Computed values

strontium metatantalate (P4/mmm); LDA (remark: doubtful); effective mass of electrons 0.38 m0
C16H10ZnN4O2 (P-1), at 1 GPa; HSE06+D3(BJ) (remark: doubtful: the cell isn't fully relaxed); effective mass of electrons 6.05 m0
Ga₂TeSe (P6̄m2); MACE-MPA-0+D3(BJ) (machine-learned potential); mean atomic volume 26.7 Å³ per atom
Pb3SeTe2 (P-3m1); vdW-DF3-opt2; formation energy -0.45 eV/atom
ZrTa₃Pt₂Ge₄ (P1̄); PET-OMAD-S (machine-learned potential); formation energy -0.48 eV/atom
carbon dioxide (Pbcn), pressurized to 1 GPa; r2SCAN+D3(BJ); computed band-gap energy 7.28 eV
sodium hexafluorotantalate (P4₂/mcm); PET-MAD-S 1.6 (machine-learned potential); B0 32 GPa; vs expt.: NaTaF6 (Fm-3m): bulk modulus 14.47 GPa (high-pressure powder diffraction)
MnFe₈Ni₃ (Pmmm); SevenNet-0 (machine-learned potential) (remark: without LO-TO splitting); highest phonon wavenumber at q = 0 (without LO–TO splitting) 303 1/cm
BaP₂O₄H₄ (Ccce), uniaxial [001] strain of -1%; HSE06+D3(BJ); computed band-gap energy 6.58 eV
Bi₄SnTe₄ (C2/m); MS-B86bl (remark: doubtful: it includes the strain energy of another functional's geometry); formation energy -0.12 eV/atom
Mg₄HgSe₅ (R3̄m); B3PW91; onset energy of strong light absorption (abs. coeff. 10/μm) 3.121 eV; R at 589 nm 22.88 %; real part of the complex refractive index at 589 nm 2.833; optical constant k at λ = 589 nm 0.024; real part of the complex refractive index at 193 nm 2.921; optical constant k at λ = 193 nm 2.278
Cu₄InSn₂Sb (Pmm2); HSE; computed band-gap energy 0.00 eV
CuGe2P3 (Imm2); GGA-PBEsol; B0 89 GPa; vs expt.: CuGe2P3 (alloy, F-43m): bulk modulus 86.7 GPa
Sc₂ZrPd (P4/mmm); GGA-PBEsol; B0 92 GPa
double perovskite MgLa₂GeO₆, -3% biaxial strain parallel to (0001), zero out-of-plane strain; mBJ (remark: doubtful); direction-averaged hole mass mh (harmonic mean) 1.905 m0
Mn₃Bi (Cmcm); MS-PBEl (remark: doubtful: it includes the strain energy of another functional's geometry); formation energy 0.20 eV/atom